First-principles data

CuB2O4 (space group I-42d) by B3LYP → theoretical least direct gap 3.64 eV [experiment: optical gap = 3.8 eV (onset of charge-transfer absorption; weaker crystal-field absorption at 1.35-2.5 eV)]
CsCdInTe₃ (space group C2/c), structure from r2SCAN with the rVV10 vdW correction by G₀W₀@r2SCAN, plus r2SCAN's shift by spin-orbit coupling → theoretical least direct gap 2.34 eV [experiment: band gap = 1.78 eV (monoclinic)]
anglesite (plumbous sulfate) by MS2 → theoretical least direct gap 4.58 eV
HgCl2 (space group Pnma), on the r2SCAN+rVV10 structure by DD-RSH-CAM with spin-orbit coupling → theoretical least direct gap 5.53 eV [experiment: band gap = 4.4 eV]
InPS₄ (space group I4̄) by vdW-DF-cx → theoretical least direct gap 2.39 eV [experiment: band gap = 3.44 eV]
1T-platinum disulphide, structure from r2SCAN with the rVV10 vdW correction by G₀W₀@r2SCAN → theoretical least direct gap 1.47 eV
K₂Mg(CO₃)₂ (dipotassium magnesium dicarbonate) (space group R3̄m) by HSE06+D3 → theoretical least direct gap 6.25 eV
chalcopyrite CdSiAs2 (space group I-42d) by PBE+D3 → theoretical least direct gap 0.65 eV [experiment: band gap = 1.6 eV (chalcopyrite, 298 K)]
B₄C (tetraboron carbide) (space group Cm), r²SCAN-relaxed geometry by G₀W₀@PBE → theoretical least direct gap 4.27 eV [experiment: B4C (R-3m): band gap = 2.09 eV (boron carbide, exact stoichiometry not stated; later revised value)]
β-cadmium tellurite by rVV10 → theoretical least direct gap 2.55 eV
triclinic thallium antimony disulfide by HSE06+D3 → theoretical least direct gap 1.69 eV [experiment: smallest direct gap = 1.69 eV (300 K, reflectivity)]
high-temperature Ru₂Ge₃, r²SCAN-relaxed geometry by DD-r2SCANH with spin-orbit coupling → theoretical least direct gap 0.63 eV [experiment: band gap = 0.34 eV (high-temperature, thermal gap)]
cubic silver orthomolybdate by r2SCAN+D3 (remark: D3 may have made this false) → theoretical least direct gap 2.42 eV [experiment: optical gap = 3.38 eV (the highest of five samples, the lowest being 3.30 eV, at an unstated temperature, by diffuse reflectance, on a powder)]
chalcopyrite-type zinc germanium diphosphide, r²SCAN-relaxed geometry by QSGW → theoretical least direct gap 2.33 eV [experiment: smallest direct gap = 2.37 eV (chalcopyrite, 300 K, A transition, pseudodirect material)]
terbium iron garnet (TbIG) by PBE+U (remark: 4f levels left out) → theoretical least direct gap 1.84 eV
OsO₄ (osmium tetraoxide) (space group C2/c) by BLYP (remark: it relaxed far from the starting structure) → theoretical least direct gap 3.83 eV
skutterudite cobalt triantimonide, r²SCAN-relaxed geometry by PBE0 → theoretical least direct gap 1.34 eV [experiment: band gap = 0.23 eV (skutterudite)]
Ag2GeS3 (space group Cmc21), on the r2SCAN structure by DD-RSH-CAM with spin-orbit coupling → theoretical least direct gap 2.21 eV [experiment: smallest direct gap = 2.13 eV (powder, UV-vis diffuse reflectance)]
triclinic cupric tungstate, r²SCAN-relaxed geometry by mBJ → theoretical least direct gap 2.48 eV
siderite (iron(II) carbonate) (space group R3̄c) by HSE06+D3 (remark: D3 may have made this false) → theoretical least direct gap 3.73 eV
Na₃AlF₆ (sodium aluminum hexafluoride) (space group P2₁/c) by PBE0 → theoretical least direct gap 10.01 eV
orthorhombic germanium(II) sulfide by MS2 → theoretical least direct gap 1.24 eV [experiment: smallest direct gap = 1.6 eV (single crystal, room-temperature absorption)]
Fe₂B₂O₅ (iron(II) pyroborate) (space group P1̄) by DFT (PBEsol) → theoretical least direct gap 0.38 eV [experiment: band gap = 3.6 eV (absorption edge from diffuse reflectance)]
AlVTe₂O₈ (space group P2₁/c) by rVV10 → theoretical least direct gap 2.50 eV [experiment: band gap = 2.9 eV (UV-vis diffuse reflectance)]